Calculated properties

amorphous InGaZnO4, Ga atom (neighbours O at 1.89, 1.90, 1.95, 2.02 and 2.03 Å; nearest metal Zn at 2.86 Å; 3.19 Å from the defect) at interstitial H (charge +1; as a hydroxyl; nearest metals Ga at 2.6 Å, In at 2.6 Å, Zn at 2.6 Å, Zn at 2.9 Å and Ga at 3.2 Å) / r²SCAN ΔSCF (remark: not checked against measurements; a learned potential made the glass; includes a lasting rearrangement of the glass; without the cell's charged background, about 0.2 eV higher per unit of positive charge) / core-level Ga 2p binding-energy shift (relative to its element's mean in the defect-free film) -0.11 eV
clean (110) facet of W, reaction [C4H7O]* + Hf(MeCp)2Me(OMe) → Me* + [C4H7O]Hf(MeCp)2(OMe)* (Hf(MeCp)2Me(OMe) = methoxo(methyl)bis(methylcyclopentadienyl)hafnium) at a full inhibitor layer of butanal (bound by butanal → C4H7O* + ½ H2; 4.0 per nm²), less one molecule per cell,, 1.48 nm² cell / optB88-vdW//r²SCAN+rVV10 (remark: not checked against measurements; from a constrained structure, not a true saddle) / transition-state energy (relative to the separated reactants) 0.03 eV / activation barrier (from the adsorbed state) 1.35 eV
clean monoclinic HfO$_2$(001) surface, surface Hf atom (bonded to 4 O, and to O of the adsorbate; 0.8 Å below the adsorbate-free surface's top heavy atom) beside reacted MeOH (split into CH3O (on Hf) and H (on O)), coverage 0.95 per nm² / r²SCAN on r²SCAN+rVV10 geometries (remark: the surface is metastable, as it has a lower form; other products may be lower) / Bader charge of Hf (ground state) 2.54 e / Bader charge of Hf (with the core hole, counting its charge) 2.69 e
Ti diffusion in bulk hcp Ru / r2SCAN meta-GGA (remark: this method missed its lab check) / activation energy including any defect formation 5.06 eV
CH3CH(CH3)NCCH2 adsorbed on Si-terminated CoSi2(111) / detailed balance with unit sticking on RPBE//rev-vdW-DF2 (remark: the same calculation in rev-vdW-DF2 missed its lab check on binding energies) / log10 of the desorption rate constant in s⁻¹ (200 °C) 7.6 / log10 of the desorption rate constant in s⁻¹ (300 °C) 9.6 / log10 of the desorption rate constant in s⁻¹ (400 °C) 11.0
merenskyite (PdTe$_2$) / RPBE (remark: without dispersion, so weakly bound layers or chains may lie too far apart) / lattice constant a 4.137 Å / lattice constant c 5.313 Å; vs experiment: a = 4.03, c = 5.12 Å
gaseous SiH2(OH)2, name: dihydroxysilane / ωB97M-V//ωB97X-D3(BJ) / O 2p share of the orbital emptied by vertical ionization 46 % / H 1s share of the orbital emptied by vertical ionization 40 % / Si 3p share of the orbital emptied by vertical ionization 10 % / root-mean-square radius of the orbital emptied by vertical ionization 1.7 Å
V + Xe system (two neutral atoms in free space), lowest electronic state found, head-on collision, by centre-of-mass energy / scalar-relativistic r²SCAN (remark: not checked against measurements; r2SCAN's free V atom has a configuration that isn't the lowest in CCSD(T)) / distance of closest approach (at 1 eV) 2.318 Å / distance of closest approach (at 3 eV) 2.067 Å / distance of closest approach (at 10 eV) 1.764 Å / distance of closest approach (at 30 eV) 1.469 Å / distance of closest approach (at 100 eV) 1.148 Å